First-principles data

| formula | symmetry | system | theory | result | measured |
|---|---|---|---|---|---|
| potassium lithium palladium arsenide (KLiPdAs2) | Cmcm | - | evGW0 | computed E_gap 0.65 eV | - |
| Cu2ICl | P-3m1 | - | r2SCAN+rVV10 | conduction-band effective mass 0.28 m0 | - |
| RbMgAs | P4/nmm | - | r2SCAN+rVV10 | E_f -0.84 eV/atom | - |
| ullmannite-type PdSbTe | - | - | PBEsol | E_f -0.40 eV/atom | - |
| aktashite (Hg3Cu6As4S12) | - | - | HSE06 with spin-orbit coupling | single-axis share of the spin texture at the conduction band minimum in HSE06 50 %; HSE06 spin splitting at the conduction band minimum 0.000 meV; HSE06+SOC band gap 1.29 eV; HSE06 VB-edge uniaxial spin fraction 100 %; VB-edge spin splitting Δv from HSE06 1 meV; CBM Rashba splitting coefficient calculated with HSE06 0.06 eV Å | - |
| magnesium cobalt boride (MgCo2B2) | I4/mmm | - | r2SCAN, harmonic | lowest optical phonon frequency ω_opt(Γ) in r2SCAN (< 0 if imaginary) 241 cm^-1; highest optical phonon frequency at the Gamma point calculated with r2SCAN without LO/TO splitting 579 cm^-1; lowest wavenumber of the cell-doubling phonons calculated with r2SCAN (negative if imaginary) 125 cm^-1; wavenumber of the largest imaginary mode at the r²SCAN level (written as negative, 0 if absent) 0 cm^-1; maximum phonon wavenumber at the r2SCAN level 621 cm^-1; average phonon frequency ⟨ω⟩ calculated with r2SCAN 371 cm^-1 | - |
| intermetallic Hf3IrAu2Al3 | P-6 | - | r2SCAN | E_f -0.77 eV/atom | - |
| Hf3CTe | Cmcm | - | r2SCAN | magnetic moment 0.00 μB per atom | - |
| NaCdS3C3N3 | P6_3/m | - | DD-r2SCANH with spin-orbit coupling | computed E_gap 6.76 eV | - |
| scandium hafnium aluminum carbide (ScHfAl3C4) | P6_3mc | - | r2SCAN | atomic volume 11.8 Å3/atom | - |
| MgPH | C2 | - | r2SCAN+rVV10 | mass density 1.82 g cm⁻³; decomposition energy ΔEd (compound minus competing phases) 29 meV atom⁻¹; E_coh 3.02 eV/atom | - |
| sodium zirconium sulfide (NaZrS2) | R-3m | - | r2SCAN | atomic volume 19.9 Å3/atom | - |
| V2CsSbO8 | P2_1/c | - | r2SCAN | E_f -2.26 eV/atom | - |
| MoMgTeO6 | P2_12_12 | - | r2SCAN+rVV10 | mass density 4.91 g cm⁻³; decomposition energy ΔEd (compound minus competing phases) 11 meV atom⁻¹; E_coh 5.10 eV/atom | - |
| sodium magnesium niobium oxide (NaMgNbO4) | P3 | - | r2SCAN | mass density 4.18 g cm⁻³; E_coh 5.70 eV/atom | - |
| lithium vanadium oxide (LiVO3) | R3c | - | at 0 K, r2SCAN | maximum clamped Pockels coefficient r^S 19.09 pm/V; maximum clamped electro-optic figure of merit n³r 226.6 pm/V; n³r^S/ε in the optimum orientation (ε ∥ applied field) 15.33 pm/V | - |
| RbCs2SbO3 | P2_1 | temperature: 300 | Boltzmann equation in PET-MAD, on a structure that the potential relaxed and DFT didn't | relative weight of the Wigner coherence term in κ_lat at 300 K (BTE with an ML interatomic potential) 38 %; τ_4ph⁻¹/τ_tot⁻¹ for heat-carrying phonons at T = 300 K (machine-learned potential, Boltzmann equation) 17 %; mean free path above which phonons carry half of the heat at 300 K (Boltzmann transport, machine-learned potential) 13.6 nm | - |
| cadmium indium selenide (CdIn2Se4) | P3m1 | - | HSE06+D3 | magnetic moment 0.00 μB per atom | - |
| L21 MnRu2Ge | - | - | r2SCAN | square root of the Fermi-surface average of v_F² 3.71 10⁵ m/s | - |
| intermetallic Li2PtGa2 | R-3m | - | r2SCAN | atomic volume 14.1 Å3/atom | - |
| barium strontium oxide (Ba2SrO2) | Cmcm | - | r2SCAN | atomic volume 43.8 Å3/atom | - |
| Mg3Al2O6 | C2/m | - | r2SCAN | atomic volume 9.2 Å3/atom | - |
| 2H-TaTe2 | P6_3/mmc | - | r2SCAN+rVV10 | atomic volume 27.6 Å3/atom | TaTe2 (C2/m): volume 26.32 Å³/atom (diffraction) |
| K3SrGa | P-3m1 | - | r2SCAN | mass density 1.62 g cm⁻³; decomposition energy ΔEd (compound minus competing phases) 33 meV atom⁻¹; E_coh 1.60 eV/atom; DOS at EF 0.63 per eV per atom | - |
| intermetallic Li3Tl7 | P6_3mc | - | PBEsol, at 300 K with vibrations | finite-temperature volume V at 300 K (DFT-PBEsol, vibrations included) 24.83 Å3/atom | - |
| ThYC2N | Cm | - | r2SCAN | atomic volume 15.3 Å3/atom | - |
| rock salt SnS | Fm-3m | - | vdW-DF-cx | E_f -0.48 eV/atom | SnS (Pnma): formation enthalpy -110 kJ/mol (298 K, thermochemical tables) |
| intermetallic CaNiCu4 | P-6m2 | - | PBEsol | E_f -0.12 eV/atom | - |
| KNbO3 | Pm-3m | - | r2SCAN, averaged at 300 K | mean hole effective mass mh* 1.98 m0 | - |
| silver manganese hafnium sulfide (Ag2MnHfS4) | Pm | - | r2SCAN+rVV10 | atomic volume 20.2 Å3/atom | - |
| LaIO4 | Cc | - | r2SCAN+rVV10 | E_f -1.88 eV/atom | - |
| thallium scandium telluride (TlScTe2) | R-3m | temperature: 600, bands: hse06 | Boltzmann transport at a constant relaxation time (r2SCAN's bands fitted to HSE06's, with spin-orbit coupling) | undoped Seebeck coefficient at 600 K 136 uV/K | - |